| Compound | Space group | Case | Method | Volume [A^3/atom] | expt. |
|---|---|---|---|---|---|
| cubic Laves phase Pd2Ca | - | - | GGA-PBEsol | 18.3 | - |
| BeTe | F-43m | - | PET-MAD-S 1.6 (machine-learned potential) | 22.7 | - |
| Bi2Mg2Cd | P-3m1 | - | GGA-PBEsol | 28.2 | - |
| L12 AuCu3 | Pm-3m | at 4 GPa | vdW-DF2 | 14.5 | AuCu3 (Pm-3m) at ambient pressure: volume 13.08 Å³/atom (diffraction) |
| HgSrO2 | R-3m | - | PET-OMAD-S (machine-learned potential) | 19.8 | HgSrO2 (P3221): volume 20.14 Å³/atom (diffraction) |
| LuCsS2 | R-3m | - | r²SCAN | 27.9 | - |
| CaC2 | I4/mmm | at a pressure of 5 GPa | SCAN | 14.8 | CaC2 (P-1) at ambient pressure: volume 16.32 Å³/atom (diffraction) |
| TaLiO3 | P6322 | - | PET-OMAD-S (machine-learned potential) | 9.8 | TaLiO3 (R3c): volume 10.56 Å³/atom (diffraction) |
| rock-salt CaO | Fm-3m | at 20 GPa | PET-MAD-S 1.6 (machine-learned potential) | 12.0 | CaO (Fm-3m) at ambient pressure: volume 13.95 Å³/atom (298 K, diffraction) |
| rock-salt NaF | Fm-3m | - | PBE+D3 | 12.4 | volume 12.44 Å³/atom (303 K, diffraction) |
| ordered Sc0.75Al0.25N | I4/mmm | - | MACE-MPA-0 (machine-learned potential) | 10.8 | - |
| hcp Cd | - | - | GGA-PBEsol | 21.1 | volume 21.59 Å³/atom (diffraction) |